{"formula": "LuYLa2O6", "sg": "P3m1", "xc": "GGA-PBE", "elastic constant C33 [GPa]": 140.7, "elastic constant C44 [GPa]": 61.22, "polycrystalline Poisson's ratio ν (Hill average)": 0.402, "longitudinal sound velocity vl (polycrystalline) [km s⁻¹]": 4.691, "transverse elastic wave velocity in the polycrystal [km s⁻¹]": 1.900, "Debye temperature derived from elastic moduli [K]": 259.3}
{"formula": "Sn2GeSeTe2", "sg": "P3m1", "case": "(11-20)-oriented surface, 6.5 Å thin film", "xc": "GGA-PBEsol", "remark": "doubtful: it includes the strain energy of another functional's geometry", "surface energy [J/m2]": 0.4}
{"formula": "rock-salt ZnO", "case": "(001)-oriented surface, 10.7 Å thin film", "xc": "PBE+D3(BJ)", "surface energy [J/m2]": 1.0}
{"formula": "Ta5NbB4", "sg": "P4/m", "xc": "GGA-PBE", "density of electronic states g(E) within roughly 0.4 eV on either side of the Fermi level [states/eV per atom]": 0.291, "E_mix (ref. Nb3B2 and Ta3B2, both P4/mbm) [meV per atom]": 0.461}
{"formula": "TiO2-II", "sg": "Pbcn", "case": "(001) surface, 9.8 Å film", "xc": "GGA-PBEsol", "ionization potential [eV]": 7.0, "experimental value": "TiO2 (P42/mnm): ionisation energy = 7.57 eV (single crystal, (001) face, UPS work function plus XPS valence-band edge)"}
{"formula": "ordered Zr0.5Ti0.5Si2", "sg": "P2/c", "case": "(001)-oriented surface, 8.5 Å thin film", "xc": "r²SCAN", "density of electronic states g(E) within roughly 0.2 eV on either side of the Fermi level [states/eV per atom]": 0.498}
{"formula": "β-ZrSi", "sg": "Cmcm", "case": "(010)-oriented surface, 14.8 Å thin film", "xc": "GGA-PBEsol", "mean NN distance [Å]": 2.625, "film thickness measured between the outermost atomic centers [Å]": 12.39, "minimum nearest-neighbour distance [Å]": 2.447}
{"formula": "RbAsF6", "sg": "R-3", "case": "(11-20)-oriented surface, 7.8 Å thin film", "xc": "RPBE", "EA [eV]": 4.0}
{"formula": "ordered AlP0.75As0.25", "sg": "Amm2", "case": "neutral vacancy on the P sublattice (V(P)) (site 2 of 2), 32-atom supercell at -1.2% equibiaxial strain parallel to (001), pure elements as reservoirs", "xc": "LDA", "formation energy [eV]": 4.0}
{"formula": "TlAgTe", "sg": "Pnma", "case": "(010)-oriented surface, 7.4 Å thin film", "xc": "GGA-PBEsol", "remark": "doubtful: it includes the strain energy of another functional's geometry", "surface energy [J/m2]": 0.3}
{"formula": "Bi2O2Se", "sg": "I4/mmm", "case": "(100)-oriented surface, 3.9 Å thin film", "xc": "PW91", "EA [eV]": 3.4}
{"formula": "Al2GaIn2P5", "sg": "Cm", "xc": "PET-OMAD-S (machine-learned potential)", "minimum optical phonon frequency ω_min at the Γ point (imaginary modes negative) [cm^-1]": 58.21}
{"formula": "Ga2AsBi", "sg": "P3m1", "xc": "GGA-PBE", "bulk modulus B [GPa]": 45}
{"formula": "WV2C3", "sg": "P-62c", "case": "(10-10)-oriented surface, 12.8 Å thin film", "xc": "r²SCAN", "work function φ [eV]": 4.2}
{"formula": "ordered Al0.75In0.25Sb", "sg": "P-43m", "xc": "r²SCAN", "E_mix (ref. InSb and AlSb, both F-43m) [meV per atom]": 6.962}
{"formula": "ordered Hg0.5Zn0.5Se", "sg": "P3m1", "xc": "HSE", "computed band gap [eV]": 0.7}
{"formula": "YGa3In2N6", "sg": "P3m1", "case": "N-site C (C(N)) (site 1 of 6), 16.7% C doping", "xc": "GGA-PBEsol", "cell parameter a [Å]": 3.379, "cell parameter along the c axis [Å]": 16.91, "average bond length at the dopant site (4 nearest neighbors) [Å]": 2.132, "relative variation of the volume per atom [%]": 1.134}
{"formula": "hercynite (Al2FeO4)", "case": "Fe-site Au (Au(Fe)), site fraction 1/4", "xc": "vdW-DF-C09", "remark": "doubtful", "density of electronic states g(E) within roughly 0.4 eV on either side of the Fermi level [states/eV per atom]": 0.292, "spin polarisation in the vicinity of the Fermi level [%]": -32.71}
{"formula": "AlIn2Ga3As6", "sg": "P31m", "case": "(10-10) surface, 18.4 Å film", "xc": "GGA-PBEsol", "ionization potential [eV]": 4.9}
{"formula": "CuCo2", "sg": "I4/mmm", "xc": "GGA-PBE", "heat of formation [eV/atom]": 0.1}
{"formula": "ordered CdSe0.5Te0.5", "sg": "P3m1", "case": "(11-20)-oriented surface, 4.4 Å thin film", "xc": "GGA-PBEsol", "EA [eV]": 3.5}
{"formula": "InPd2Sr2", "sg": "C2/c", "xc": "PBE+SOC", "density of electronic states g(E) within roughly 0.4 eV on either side of the Fermi level [states/eV per atom]": 0.489}
{"formula": "Pb3C2Ge", "sg": "P3m1", "case": "(11-20)-oriented surface, 8.0 Å thin film", "xc": "GGA-PBE", "mean NN distance [Å]": 2.325, "film thickness measured between the outermost atomic centers [Å]": 6.648, "minimum nearest-neighbour distance [Å]": 2.232}
{"formula": "NbTa2N3", "sg": "Pmm2", "case": "neutral vacancy on the Ta sublattice (V(Ta)) (site 3 of 3), 24 atoms per supercell, pure elements as reference", "xc": "GGA-PBEsol", "formation energy [eV]": 5.3}